First-principles data

Compound; Symmetry; System; experimental value; Theory; Remark; Result
tetragonal strontium scandium antimonide SrScSb; I4/mmm; -; -; MACE-MPA-0 (machine-learned potential); -; min. optical phonon freq. at Γ (imag. as negative) 63.93 cm-1
famatinite Cu3SbS4; I-42m; +2% uniaxial strain along [100]; unstrained Cu3SbS4 (I-42m): volume = 19.49 Å³/atom (diffraction); DFT (r2SCAN); -; atomic volume 19.5 A^3/atom
tetragonal BaAlIn3 intermetallic; I4mm; -; -; DFT (PBEsol); -; "C33 84.81 GPa; C44 29.20 GPa; isotropically averaged Drude plasma energy 3.820 eV; in-plane Drude plasma frequency 4.306 eV; ρ_0λ averaged over transport directions 29.99 10⁻¹⁶ Ω m²; ρλ figure of merit for basal-plane transport 24.53 10⁻¹⁶ Ω m²"
rhombohedral molybdenum tungsten boride Mo2WB6; R-3m; -; -; vdW-DF3-opt1; -; DOS near E_F (about ±0.4 eV) 0.414 states/eV per atom
cubic FeCo2Ga intermetallic; Fm-3m; +0.75% uniaxial strain along [111]; -; CHGNet 0.3.0 (machine-learned potential); -; "energy difference ΔE with respect to the unstrained lattice 0.388 meV atom⁻¹; axial stress under uniaxial loading (tensile positive) 1.336 GPa"
NiIn2; Fm-3m; -; -; DFT (r2SCAN); -; "calculated density 8.172 g/cm3; mean nearest-neighbor separation 2.670 Å; lattice parameter along the a axis 6.165 Å; average Ni-site bond length (8 nearest neighbors) 2.670 Å"
tetragonal magnesium zinc beryllium selenide MgZnBe2Se4; I-4; -; -; SG4; -; "hole effective mass m_h* harmonically averaged over directions 0.480 m0; G_VRH 31.04 GPa; E_Hill 80.66 GPa; max. Γ phonon freq. (computed cell) 522.1 cm-1; mixing enthalpy with respect to I-42d MgBeSe2 and I-42d ZnBeSe2 6.461 meV atom⁻¹; Hill-averaged Poisson ratio 0.299"
trigonal Y2Cu2GeSn; P3m1; -; -; hybrid DFT (HSE06); -; atomic volume 20.3 A^3/atom
tetragonal Ti4NiAl intermetallic; I422; -; -; DFT (PBEsol); -; K_0 130 GPa
hexagonal hafnium sulfide Hf2S; P63/mmc; -1.5% biaxial strain in the (0001) plane; -; DFT (PBEsol); doubtful; DOS near E_F (about ±0.2 eV) 0.512 states/eV per atom
monoclinic SnCdSiO5; C2/c; -; -; DFT (PBEsol); -; calculated smallest direct gap 2.400 eV
hexagonal tantalum titanium nitride Ta2TiN3; P63/mmc; -; -; DFT (PBEsol); without LO-TO splitting; highest Γ-point phonon frequency 561 cm-1
monoclinic Mg4BrClI6; Cm; -; -; rVV10; -; atomic volume 32.5 A^3/atom
cubic platinum palladium silver antimonide PtPdAgSb; F-43m; -; -; SevenNet-0 (machine-learned potential); -; min. optical phonon freq. at Γ (imag. as negative) 65.52 cm-1
LiHfNO; P-6m2; -; -; DFT (r2SCAN); -; lattice contribution to the c-axis thermal conductivity at 300 K 59.46 W/m-K
trigonal hafnium oxide HfO2; P-3m1; -; HfO2 (P21/c): highest zone-centre phonon = 773 cm⁻¹ (Raman scattering); DFT-LDA; without LO-TO splitting; highest Γ-point phonon frequency 570 cm-1